{"formula": "cubic InTe", "sg": "#225", "xc": "PET-OMAD-S (machine-learned potential)", "volume per atom [Å3/atom]": 29.0, "experimental value": "volume = 29.22 Å³/atom (diffraction)"}
{"formula": "Ba3Ti2S7", "sg": "I4/mmm", "case": "at 1 GPa", "xc": "PET-OMAD-S (machine-learned potential)", "volume per atom [Å3/atom]": 23.1}
{"formula": "rhombohedral perovskite LaCuO3", "case": "-2.4% axial strain in the [0001] direction", "xc": "DFT-PBEsol", "volume per atom [Å3/atom]": 11.2, "experimental value": "unstrained LaCuO3 (R-3c): volume = 11.54 Å³/atom (diffraction)"}
{"formula": "hexagonal LaPd2Al", "sg": "#194", "xc": "SCAN", "volume per atom [Å3/atom]": 20.5}
{"formula": "hexagonal CrAs2", "sg": "#194", "xc": "optB88-vdW+U", "volume per atom [Å3/atom]": 17.8}
{"formula": "chalcopyrite CdSnAs2", "case": "biaxially strained by +1.6% in the (110) plane", "xc": "DFT (LDA)", "volume per atom [Å3/atom]": 27.7}
{"formula": "tetragonal LaNiGa3", "sg": "#107", "xc": "DFT-r2SCAN", "volume per atom [Å3/atom]": 18.7}
{"formula": "MoPt", "sg": "Pmma", "case": "-0.8% biaxial strain in the (010) plane", "xc": "DFT-HSE06", "volume per atom [Å3/atom]": 14.7}
{"formula": "orthorhombic BeZnSeTe", "sg": "#25", "case": "+1.2% axial strain in the [001] direction", "xc": "PET-MAD-S 1.6 (machine-learned potential)", "volume per atom [Å3/atom]": 22.7}
{"formula": "SrCaZn2Cl8", "sg": "I-4", "xc": "r²SCAN+D3(BJ)-ATM", "volume per atom [Å3/atom]": 24.0}
{"formula": "orthorhombic Ca2SnO4", "sg": "#64", "xc": "MACE-MPA-0 (machine-learned potential)", "volume per atom [Å3/atom]": 14.0, "experimental value": "Ca2SnO4 (Pbam): volume = 13.02 Å³/atom (diffraction)"}
{"formula": "CsRb2Ir3O6", "sg": "Cm", "xc": "DFT-HSE06", "volume per atom [Å3/atom]": 14.3}
{"formula": "cubic HfAuCd2", "sg": "#216", "xc": "DFT-PBEsol", "volume per atom [Å3/atom]": 18.9}
{"formula": "SrPdP", "sg": "I41md", "case": "-1% uniaxial strain along [100]", "xc": "SG4", "volume per atom [Å3/atom]": 20.9}
{"formula": "PtTiNb2S8", "sg": "P3m1", "xc": "DFT (LDA)", "volume per atom [Å3/atom]": 17.7}
{"formula": "tetragonal CaSnS2", "sg": "#123", "xc": "MS2", "volume per atom [Å3/atom]": 23.7}